Computed values

Compound  Space group  System  Theory  Remark  Result  observed
ordered Sb2Se1.5Te1.5  -  ultrathin sheet  PBE  doubtful  hole effective mass m_h* harmonically averaged over directions 0.992 m₀  -
magnesium germanium nitride  P3m1, trigonal  -  HSE03  -  theoretical E_g^dir 1.234 eV  MgGeN2 (Pna21): band gap 4.28 eV (film, optical transmittance)
Bi2OTe2  P4/nmm  on the lattice of Bi2OSe2  PBE+D3(BJ)  -  elastic stiffness c11 159.2 GPa; elastic stiffness c12 112.0 GPa; elastic stiffness c13 93.03 GPa; elastic stiffness c33 87.94 GPa; elastic stiffness c44 0.13 GPa  -
lanthanum gallate  Imma, orthorhombic  -  HSE06  -  theoretical electronic band gap 4.9 eV  LaGaO3 (orthorhombic perovskite, Pnma): band gap 4.4 eV
MgCr4O8  R-3m  -  PBEsol  -  ΔH_f -2.0 eV atom⁻¹  -
Si2C3  I-4m2, tetragonal  +2.4% [001] uniaxial strain, lateral dimensions fixed  LAK  -  CBM effective mass 0.39 m₀  -
TaNbWSi6  P2, monoclinic  -  PBE  -  mean bond length between the W site and its 10 nearest neighbours 2.684 Å  -
InScO3  R3c, rhombohedral  -  PBEsol  -  CBM effective mass 0.39 m₀  -
Sc5GaN6  P2/m, monoclinic  -  PET-MAD-S 1.6 (machine-learned potential)  -  bulk modulus B_0 204 GPa  -
CoCu  P3m1, trigonal  -  PBEsol  -  net magnetic moment μ 0.8 μ_B/atom  -
LiAuCl2  R-3m, rhombohedral  -  PBE+D3  -  hole effective mass m_h* harmonically averaged over directions 1.037 m₀  -
InGa3Se3S  P3m1  +2% biaxial strain in the (0001) plane  vdW-DF-cx  -  volume 26 Å³ per atom  -
hexagonal cesium magnesium trichloride  -  -4.5% biaxial (0001) strain at constant perpendicular cell length  PBE  without LO-TO splitting  ω_max(Γ) 373 cm⁻¹  -
InCrO3  R3c, rhombohedral  -  PET-OMat-S (machine-learned potential)  -  elastic stiffness c44 90.04 GPa  -
Rb3VO3  P21/c, monoclinic  -  PBE+U  -  ΔH_f -1.8 eV atom⁻¹  -
Al3PAs2  P3m1, trigonal  -  GFN1-xTB (tight binding)  without LO-TO splitting  ω_max(Γ) 425 cm⁻¹  -
SnWTe4  P2/m, monoclinic  -  r2SCAN+rVV10  -  density of electronic states g(E) within roughly 0.2 eV on either side of the Fermi level 0.463 states/eV per atom  -
wurtzite ZnO  P63mc  -0.8% uniaxial strain along [1-100]  HSE06@PBE  -  theoretical electronic band gap 2.5 eV  unstrained ZnO (P63mc): band gap 3.4 eV
Bi2ScLuO6  P3m1, trigonal  -  SevenNet-l3i5 (machine-learned potential)  -  volume 14 Å³ per atom  -
NiCuO4  Amm2, orthorhombic  -  rev-vdW-DF2  -  volume 9 Å³ per atom  -
ordered MoReS2.5Se1.5  Pm, monoclinic  applied [010]–[001] shear of +4.5%  PBE+D3(BJ)  -  τ 0.976 GPa  -
sillimanite (Al2SiO5)  -  +1.6% biaxial strain parallel to (100)  r2SCAN  -  a-axis lattice constant 7.547 Å; lattice parameter b 5.860 Å; cell length c 7.617 Å; calculated density 3.195 g cm⁻³; mean nearest-neighbour (NN) spacing 1.685 Å; minimum first-shell distance around Al 1.715 Å  Al2SiO5 (Pnma): a = 7.675, b = 5.775, c = 7.486 Å (diffraction, on the paper's own axes); unstrained Al2SiO5 (sillimanite, Pnma): density 3241 kg/m³, or 3.241 g/cm³ (single crystal)
CuPt-ordered Ga0.5Al0.5As  -  -1.5% uniaxial strain parallel to [0001]  GFN1-xTB (tight binding)  -  volume 23 Å³ per atom  -
Mo2Co2Ni  I4/mmm, tetragonal  +0.75% biaxial strain parallel to (110)  PBEsol  -  density of electronic states g(E) within roughly 0.2 eV on either side of the Fermi level 1.119 states/eV per atom; near-E_F spin polarization -54.51 %; largest atomic spin magnetic moment 1.104 Bohr magnetons; strain energy 0.750 meV atom⁻¹; avg. in-plane stress (+ = tension) 1.260 GPa  -